{"compound": "B3 BeSe", "system": "(001) biaxial strain, ε = +0.5%", "experiment": "unstrained BeSe (F-43m): electronic permittivity = 6.1", "method": "DFT (LDA)", "mean electronic relative permittivity": 6.108, "long-wavelength refractive index (mean over directions)": 2.471, "birefringence (extraordinary less ordinary index)": -0.008}
{"compound": "Sr2LaTaSe6", "space_group": "R-3", "system": "at the lattice parameters of Ba2LaTaSe6", "method": "DFT-r2SCAN", "remark": "doubtful", "mean electronic relative permittivity": 8.504, "long-wavelength refractive index (mean over directions)": 2.916}
{"compound": "BaBiBS4", "space_group": "C2/m", "method": "r2SCAN+D3(BJ)", "mean electronic relative permittivity": 5.805, "long-wavelength refractive index (mean over directions)": 2.409}
{"compound": "Sr3BrCl5", "space_group": "Amm2", "method": "DFT (LDA)", "mean electronic relative permittivity": 3.331, "long-wavelength refractive index (mean over directions)": 1.825}
{"compound": "SrSiF6", "space_group": "R-3", "method": "DFT-PBEsol", "mean electronic relative permittivity": 1.811, "long-wavelength refractive index (mean over directions)": 1.346, "birefringence (extraordinary less ordinary index)": 0.000}
{"compound": "Ga2SeSTe", "space_group": "Cc", "method": "DFT-PBEsol", "mean electronic relative permittivity": 7.147, "long-wavelength refractive index (mean over directions)": 2.673}
{"compound": "KAgAcScSe4", "space_group": "P2/m", "method": "DFT-r2SCAN", "mean electronic relative permittivity": 6.554, "long-wavelength refractive index (mean over directions)": 2.560}
{"compound": "CdAsS2Br", "space_group": "C2/m", "method": "DFT-r2SCAN", "remark": "doubtful", "mean electronic relative permittivity": 7.329, "long-wavelength refractive index (mean over directions)": 2.707}